In3Ga3P4Sb2 (P3m1, No. 156) | DFT (r2SCAN) (remark: without LO-TO splitting) | top optical phonon: 361 cm⁻¹
Ti2MoIr (Fm-3m, No. 225) | DFT (PBEsol) | volume: 15 Å³ per atom
TiNb2Si2C5 (P3m1, No. 156) | DFT (r2SCAN) | lowest optical phonon at the zone centre (negative if imaginary): 57.35 cm⁻¹
CsPbBr2Cl (Cmc21, No. 36) | r²SCAN+SOC | energy of formation: -1.6 eV per atom
LaYZnAl (Imm2, No. 44) | r²SCAN+rVV10 | computed band gap: 0.0 eV
Co2CuAl (I4/mmm, No. 139) | DFT (PBEsol) | longitudinal speed of sound in a polycrystal: 5.878 km/s | transverse speed of sound in a polycrystal: 2.842 km/s | elastic Debye temperature: 425.0 K
CsRbLi3Br5 (Cm, No. 8) | DFT (PBEsol) (remark: without LO-TO splitting) | top optical phonon: 345 cm⁻¹
MgAgSn (P63/mmc, No. 194) | DFT (PBEsol) (remark: doubtful: the cell is unstable against strain in DFT) | elastic constant C11: 38.05 GPa | elastic constant C12: 111.3 GPa | elastic constant C13: 54.33 GPa | elastic constant C33: 71.27 GPa | elastic constant C44: 2.36 GPa
LaAgSi (I41md, No. 109), +2.4% isotropic strain within the (001) plane | DFT-LDA | density of states within about 0.2 eV of the Fermi level: 0.801 states/eV per atom | energy relative to the unstrained cell: 9.651 meV/atom | mean in-plane stress, positive in tension: 2.729 GPa
TiAu2Cu (P4/mmm, No. 123) | DFT (r2SCAN) | lowest optical phonon at the zone centre (negative if imaginary): 78.65 cm⁻¹
AuMgCu2 (P4/mmm) | hybrid DFT (HSE06) | elastic constant C13: 82.53 GPa | elastic constant C33: 133.8 GPa | elastic constant C44: 52.91 GPa | Poisson's ratio (Hill average): 0.327 | longitudinal speed of sound in a polycrystal: 3.996 km/s | transverse speed of sound in a polycrystal: 2.028 km/s
La3In2 (I4/mmm, No. 139) | DFT (PBEsol) | energy of formation: -0.4 eV per atom
ZrTa7 (P4/mmm) | EAM (force field) (remark: without LO-TO splitting) | top optical phonon: 193 cm⁻¹
rhombohedral KNbO3 (R3m), -1% biaxial strain in the (11-20) plane | DFT (PBEsol) (remark: without LO-TO splitting) | top optical phonon: 563 cm⁻¹ [experiment: unstrained KNbO3 (R3m): highest zone-centre phonon = 600 cm⁻¹ (A1(TO) frequency)]
CaFeOS (Cmc21, No. 36), cell parameters taken from CaCoOS | DFT (r2SCAN) | mean distance to the nearest neighbour: 2.069 Å | mean distance from the Fe site to its first shell of neighbours: 1.852 Å
Ni5Si (Cmmm, No. 65) | DFT (r2SCAN) | energy of formation: -0.3 eV per atom
half-Heusler ZrRuSb | DFT (r2SCAN) | computed band gap: 0.0 eV
SrP4 (P21/c, No. 14) | DFT (r2SCAN) | mean electron mass: 0.95 electron masses
Zr3Pt (Pm-3n, No. 223), cell parameters taken from Ti3Pt | SCAN+rVV10 | density of states within about 0.2 eV of the Fermi level: 0.904 states/eV per atom
Nb4W (I4/m, No. 87), +1.5% isotropic strain within the (001) plane | MACE-MPA-0 (machine-learned potential) (remark: without LO-TO splitting) | top optical phonon: 217 cm⁻¹
LaTiTaO6 (P-31c, No. 163), +1% (0001) biaxial strain, out-of-plane dimension fixed | DFT (PBEsol) (remark: without LO-TO splitting) | top optical phonon: 729 cm⁻¹
Ba2SiGeO6 (P21, No. 4) | DD-PBE0 | computed smallest direct gap: 7.472 eV
W4Nb3 (I4/mmm, No. 139) | PET-OMat-S (machine-learned potential) | energy of formation: 0.0 eV per atom
Fe4PdPt3 (I4/mmm, No. 139) | DFT (r2SCAN) | density: 13.71 g/cm³ | mean distance to the nearest neighbour: 2.679 Å | lattice constant a: 5.465 Å | lattice constant c: 7.423 Å | mean distance from the Fe site to its 12 nearest neighbours: 2.697 Å
Ba4N2HBr (R-3m), +1.5% biaxial strain in the (0001) plane | DFT (r2SCAN) | static permittivity: 64
BaGa2Te4 (Cccm, No. 66), cell parameters taken from SrGa2Te4 | PET-OMat-S (machine-learned potential) | lowest optical phonon at the zone centre (negative if imaginary): 23.22 cm⁻¹
MoTa2W3 (Cmm2, No. 35) | optB88-vdW | computed band gap: 0.0 eV
TiMnRhGe (F-43m, No. 216), cell parameters taken from TiMnRhSn | DFT (PBEsol) | largest spin moment on one atom: 0.000 μB
BaBi2O6 (P-31m, No. 162) | DFT (PBEsol) | long-wavelength refractive index (mean over directions): 2.094
AlGaS2Te (Cc, No. 9) | DFT (PBEsol) (remark: doubtful) | hole mass (harmonic mean over directions): 1.717 m_e
NbNi2 (Cmcm, No. 63), +1.6% isotropic strain within the (001) plane | hybrid DFT (HSE06) (remark: doubtful) | energy relative to the unstrained cell: 8.444 meV/atom | mean in-plane stress, positive in tension: 6.155 GPa
SnSiC (P-3m1, No. 164) | DFT (r2SCAN) | lowest optical phonon at the zone centre (negative if imaginary): 76.89 cm⁻¹